DFT results

GeSb2STe3 [R3m] by vdW-DF-cx => volume 28 Å³ per atom
ordered GaP0.5Sb0.5 [P-4m2] by SevenNet-l3i5 (machine-learned potential) => volume 25 Å³ per atom
Ag3Al [Pmmn] by GGA-PBEsol => volume 16 Å³ per atom
LiTaO3 [Cmcm] by PET-OMat-S+D3(BJ) (machine-learned potential) => volume 14 Å³ per atom [lab value: LiTaO3 (R3c): volume 10.56 Å³/atom (diffraction)]
Cu2GeSe3 [Cc] by PET-MAD-S 1.6 (machine-learned potential) => volume 22 Å³ per atom [lab value: volume 21.48 Å³/atom (293 K, diffraction)]
Pb6ZnSnSe3Te5 [Amm2] by GFN1-xTB (tight binding) => volume 27 Å³ per atom
trigonal Te by GGA-PBE => volume 34 Å³ per atom [lab value: volume 34.00 Å³/atom (diffraction)]
Y2SiGeO7 [Cm] by TPSS => volume 14 Å³ per atom
Au [Fm-3m] by SCAN => volume 17 Å³ per atom [lab value: volume 16.96 Å³/atom (diffraction)]
In5P3Bi2 [I-4m2] by GGA-PBEsol => volume 30 Å³ per atom
BAl5N6 [P1] by PET-MAD-S 1.6+D3(BJ) (machine-learned potential) => volume 10 Å³ per atom
AuBeSb [P63mc] by GGA-PBEsol => volume 20 Å³ per atom
ordered CdInAl0.5Ga0.5O4 [C2/m] by GGA-PBE => volume 13 Å³ per atom
ordered W1.5Mo1.5BP [Amm2] by GGA-PBE => volume 13 Å³ per atom
Na2ZnGeO4 [C2/m] by GGA-PBE => volume 11 Å³ per atom [lab value: Na2ZnGeO4 (Pc): volume 13.26 Å³/atom (diffraction)]
rock-salt SrO [Fm-3m] by GGA-PBEsol => volume 17 Å³ per atom [lab value: volume 17.19 Å³/atom (298 K, diffraction)]
PtPdNi2Si3Ge [Pm] by GGA-PBEsol => volume 14 Å³ per atom
ordered Ge0.25Si0.75O2 [P2/m] by rigid-ion Morse (force field) => volume 9 Å³ per atom
HfPtSi [F-43m] by PET-OMAD-S (machine-learned potential) => volume 18 Å³ per atom [lab value: HfPtSi (Pnma): volume 15.91 Å³/atom (diffraction)]
ordered Ta0.75Nb0.25N [C2] by GGA-PBEsol => volume 11 Å³ per atom
ordered In0.5Ga0.5BiO3 [R3] by SevenNet-0 (machine-learned potential) => volume 14 Å³ per atom
AsAlO3 [R3m] by MACE-MPA-0 (machine-learned potential) => volume 12 Å³ per atom
MgZn2S3 [R3m] by GGA-PBEsol => volume 20 Å³ per atom
WC-type VN [P-6m2] by GGA-PBEsol => volume 8 Å³ per atom [lab value: VN (Fm-3m): volume 8.79 Å³/atom (diffraction)]
ordered SrCl1.5I0.5 [P-6m2] by PET-OMAD-S (machine-learned potential) => volume 42 Å³ per atom
Ge [P63/mmc] by GGA-PBEsol => volume 19 Å³ per atom [lab value: Ge (Fd-3m): volume 22.63 Å³/atom (diffraction)]
SrMnO3 [P63/mmc] by GGA-PBEsol (remark: not the ground state) => volume 12 Å³ per atom
1T-HfSe2 [P-3m1] by LDA => volume 23 Å³ per atom
Si4Ge3C [P-43m] by PET-OMat-S (machine-learned potential) => volume 18 Å³ per atom
Y6Sc4InGaN12 [C2/m] by r²SCAN => volume 13 Å³ per atom
NbO [Pm-3m] by r²SCAN => volume 13 Å³ per atom [lab value: volume 12.44 Å³/atom (diffraction)]
w-BN [P63mc] by non-SCC DFTB+LJ (tight binding) => volume 7 Å³ per atom [lab value: BN (F-43m): volume 5.91 Å³/atom (diffraction)]